With DFT-PBE, we obtain for Pt3Cd in Pmma, no. 51 an average volume per atom of 16.4 Å³/atom.
Calculations on InAlF6 in R-3 with r2SCAN+rVV10 (remark: or more) yield a vertical energy gap from the conduction band edge to the next band up of 5.00 eV and a minimum CB to CB+1 separation ΔE_min around the CBM of 5.00 eV.
With VASP (PBEsol with hybrid band edges), we obtain for GaAs–GaSb alloy (9% GaSb) doped with Zn to 10^18.05 cm⁻³, grown at 675 °C, anion share 0.83 and a hydrogen partial pressure of 10^−1 bar, with a post-growth anneal at 400 °C a log₁₀ of the hole density in cm⁻³ of 17.99, a solid solubility as log10(atoms/cm³) of 19.96 and a dopant supersaturation of -0.745 eV.
Calculations on interstitial H in Cs2S3 in Cmc21 with the study of a defect (r2SCAN+rVV10, against HSE06's band edges) yield a defect formation energy for a midgap Fermi level, minimized over the allowed atomic chemical potentials of 0.70 eV.
With DFT-r2SCAN, we obtain for HoOF in P-43m, no. 215 a heat of formation of -4.23 eV per atom. In experiments on HoOF (R-3m), the formation enthalpy is -1220 kJ/mol (powder, 298 K, oxide melt drop solution calorimetry).
Calculations on H|Si1Ge2Si1|CH3 at +1.9% strain with 21×10¹² electrons per cm² with DFT-r2SCAN yield an electric-field-induced band gap shift of -19 meV, a voltage on the gate of 2.63 V and a capacitance-equivalent oxide thickness of 1.73 nm.
Calculations on LaIrGe2 in Immm, no. 71 with DFT-PBEsol yield a magnetic moment of 0.00 μB/atom.
Calculations on interstitial H in CaNi2 in P63/mmc with DFT-r2SCAN yield a binding energy for single-H insertion of 0.61 eV, a relaxation volume of one H interstitial of 5.4 Å³ and a net cell magnetic moment change ΔM for one added H atom of 0.05 μB.
With DFT-PBE, we obtain for ReGa in P4/nmm, no. 129 a D_calc of 14.51 g/cm³, a decomposition energy ΔE_d (compound minus competing phases) of 54 meV atom⁻¹, an energy of cohesion of 5.25 eV per atom and a D(E_F) of 0.18 per eV per atom.
Calculations on SnGeS2 in Pmc2_1, no. 26 with DFT-HSE06 yield a calculated band gap of 1.35 eV.
With DD-r2SCANH with spin-orbit coupling, we obtain for SrCaHg2O4 in R-3m, no. 166 an excess of the smallest direct bandgap over the fundamental bandgap at the DD-r2SCANH level of 0.15 eV.
Calculations on Cs2NaBiCl6 in P-3m1, no. 164 with r2SCAN+rVV10 yield a D_calc of 3.79 g/cm³, a decomposition energy ΔE_d (compound minus competing phases) of 28 meV atom⁻¹ and an energy of cohesion of 3.22 eV per atom.
Calculations on CdSb2O4 in P2/m, no. 10 with DFT-HSE06 yield a calculated E_g^dir of 3.34 eV.
With DFT-HSE06, we obtain for Cu2SiSe3 in Cc a calculated E_g^dir of 1.05 eV.
Calculations on the Ge(111) surface with 2/3 ML As and 1/3 ML CN with VASP (HSE06) yield an ionization potential of 6.90 eV and an electron affinity energy of 6.15 eV.
Calculations on Ir3Zn in P63/mmc with DFT-r2SCAN yield a D_calc of 18.92 g/cm³, a decomposition energy ΔE_d (compound minus competing phases) of 191 meV atom⁻¹, an energy of cohesion of 5.64 eV per atom and a D(E_F) of 1.35 per eV per atom.
With DFT-r2SCAN, we obtain for Rb3PdF5 in P4/mbm, no. 127 an average volume per atom of 19.6 Å³/atom.
Calculations on the (001) surface plane of alpha-TiPt with r2SCAN+rVV10 yield an electron work function of 4.80 eV.
Calculations on PrPt2B in P6_222, no. 180 with DFT-r2SCAN yield an average volume per atom of 17.4 Å³/atom.
With RPBE, we obtain for the (20-1) surface plane of NbSb2 in C2/m, no. 12 an adsorption energy of atomic hydrogen at the GGA-RPBE level of 0.14 eV.
With DFT-HSE06, we obtain for Ca(NH2)2 in I41/amd a calculated E_g^dir of 4.34 eV.
Calculations on the (100) surface plane of LaPd2Ge in Pnma, no. 62 with r2SCAN+rVV10 yield an electron work function of 2.75 eV.
With DFT-HSE06, we obtain for PbSnF6 in R-3, no. 148 a calculated band gap of 6.68 eV.
Calculations on Zr3Cu2As2Te2 in P-3m1, no. 164 with DFT-PBEsol yield a D_calc of 7.28 g/cm³ and a D(E_F) of 0.59 per eV per atom.